Computed values

We ran SevenNet-l3i5 (machine-learned potential) on CuPS<sub>3</sub> in P4<sub>2</sub>/mnm (at 3 GPa) and found that its volume is 20 Å³/atom.
We ran r²SCAN+SOC on hexagonal WC in P-6m2 (+1.5% biaxial strain in the (11-20) plane, other dimensions held) and found that its computed band gap is 0.0 eV. Experiment gives unstrained WC (P-6m2) a band gap of 0 eV (a metal, no gap).
When CaRuPb<sub>2</sub>O<sub>6</sub> in R3 (R3 order with 71% unlike pairs) is calculated with r2SCAN, the volume is 14 Å³/atom.
When Cu<sub>4</sub>Ni in I4/mmm is calculated with HSE06, the computed band gap is 0.0 eV. Measurements on Cu0.8Ni0.2 (alloy) find a band gap of 0 eV (metallic, no gap).
We ran WC on TiFeRhGe in F-43m (on the lattice of MnFeRhGe) and found that its net moment is 0.2 μB/atom.
We ran r2SCAN on Cu2MnI4 in Fmm2 and found that its energy of formation is -0.6 eV/atom.
When Al3PO7 in R3m is calculated with GW (G₀W₀@HSE06), the computed smallest direct gap is 8.922 eV.
When W2Mo2S5Te3 in P3m1 is calculated with PET-OMat-S+D3(BJ) (machine-learned potential), the shear modulus (Hill average) is 41.39 GPa, the Young's modulus (Hill average) is 101.4 GPa, the elastic constant C11 is 191.1 GPa, the elastic constant C12 is 49.15 GPa, the elastic constant C13 is 19.88 GPa and the elastic constant C33 is 69.13 GPa.
We ran MACE-MPA-0 (machine-learned potential) on Al<sub>2</sub>InGa<sub>5</sub>As<sub>7</sub>Sb in Pm (+1% uniaxial strain along [001], other dimensions held) and found that its energy relative to the unstrained cell is 0.863 meV/atom and its uniaxial stress, positive in tension is 1.093 GPa.
When molybdenum phosphide in P6<sub>3</sub>/mmc (-2% biaxial strain in the (0001) plane) is calculated with r2SCAN (remark: without LO-TO splitting), the top optical phonon is 468 cm-1. In the lab, unstrained MoP (P-6m2) shows a highest zone-centre phonon of 409 cm⁻¹ (single crystal, Raman at room temperature).
When YAgO2 in R-3m is calculated with LDA, the computed band gap is 2.4 eV.
We ran PBEsol on Y<sub>3</sub>Te<sub>2</sub>Se<sub>2</sub> in C2/m and found that its bulk modulus is 49 GPa.
We ran rMS-RPBEl on Hf<sub>2</sub>FeCo in P4/mmm and found that its density of states within about 0.2 eV of the Fermi level is 0.521 states/eV per atom, its mean Fermi velocity is 4.034 10⁵ m/s, its spin polarisation near the Fermi level is 65.91 % and its largest spin moment on one atom is 1.126 μB.
We ran r2SCAN on MgTlO<sub>6</sub>I in P312 and found that its lattice constant a is 5.179 Å, its lattice constant c is 4.688 Å and its density is 6.885 g/cm³.
We ran MACE-MPA-0 (machine-learned potential) on AgAlSe2 in Ibam (remark: doubtful: it relaxed to a cell whose proportions differ from the given one's by over 8%) and found that its energy of formation is -0.6 eV/atom.
When Ag<sub>4</sub>CoAl<sub>5</sub> in P4/mmm is calculated with MACE-MPA-0 (machine-learned potential), the elastic constant C44 is 15.73 GPa, the Poisson's ratio (Hill average) is 0.382, the longitudinal speed of sound in a polycrystal is 4.323 km/s, the transverse speed of sound in a polycrystal is 1.892 km/s and the elastic Debye temperature is 254.8 K.
We ran HSE06 on Hg2Zn3Se5 in R3m and found that its computed band gap is 0.7 eV.
When CsMg<sub>2</sub>Cd<sub>2</sub>As<sub>3</sub> in Pmmm is calculated with HSE12, the computed smallest direct gap is 1.558 eV.
When L12 FePt<sub>3</sub> in Pm-3m (at 2.5 GPa) is calculated with MVS (remark: not the ground state), the net moment is 1.3 μB/atom. As measured, Fe0.25Pt0.75 (alloy, Fm-3m) at ambient pressure has a saturation moment per atom of 0.94 μB (4.2 K, magnetization).
When β-MoSi2 in P6222 (-1.5% uniaxial strain along [0001]) is calculated with r2SCAN, the volume is 13 Å³/atom. Experimentally, unstrained MoSi2 (I4/mmm) has a volume of 13.42 Å³/atom (diffraction).
When Ni<sub>5</sub>Au in P4/mmm is calculated with revTPSS, the density of states within about 0.2 eV of the Fermi level is 1.429 states/eV per atom, the spin polarisation near the Fermi level is -74.21 % and the largest spin moment on one atom is 0.674 μB.
When YPt<sub>2</sub>Ge<sub>2</sub> in P4/nmm is calculated with LDA (remark: doubtful: it includes the strain energy of another functional's geometry), the energy of formation is -0.9 eV/atom.
We ran PBEsol on TiCuAgF<sub>8</sub> in P3m1 (at 4 GPa) (remark: doubtful) and found that its density of states within about 0.4 eV of the Fermi level is 0.562 states/eV per atom and its largest spin moment on one atom is 0.282 μB.
When Nb<sub>10</sub>Si<sub>6</sub>C in P-31m is calculated with PBEsol, the volume is 15 Å³/atom.
We ran r2SCAN on InSnBi in Fddd and found that its density of states within about 0.4 eV of the Fermi level is 0.486 states/eV per atom.
We ran r2SCAN on SrLi<sub>2</sub>Pt in Cmcm and found that its volume is 23 Å³/atom.
When Hf<sub>3</sub>S<sub>5</sub>Te in P31m is calculated with SG4, the mean electron mass is 0.55 m_e.
We ran PBEsol on MoAg2Co in Cmcm and found that its energy of formation is 0.5 eV/atom.
We ran LDA on Y<sub>6</sub>FeSb<sub>2</sub> in P-62m and found that its volume is 25 Å³/atom. In experiments on it, the volume is 26.85 Å³/atom (diffraction).
When GaAlBAs<sub>2</sub>P in P2<sub>1</sub> is calculated with r2SCAN, the computed band gap is 0.9 eV.
We ran r2SCAN on TaCo2 in Fd-3m (remark: doubtful) and found that its volume is 13 Å³/atom. In the lab, it shows a volume of 12.59 Å³/atom (diffraction).
We ran r2SCAN on La2Au4Zn2AlGa in C222 (+1.8% shear strain between [100] and [010]) and found that its mean distance to the nearest neighbour is 2.724 Å and its longest distance from La to its first shell of neighbours is 3.549 Å.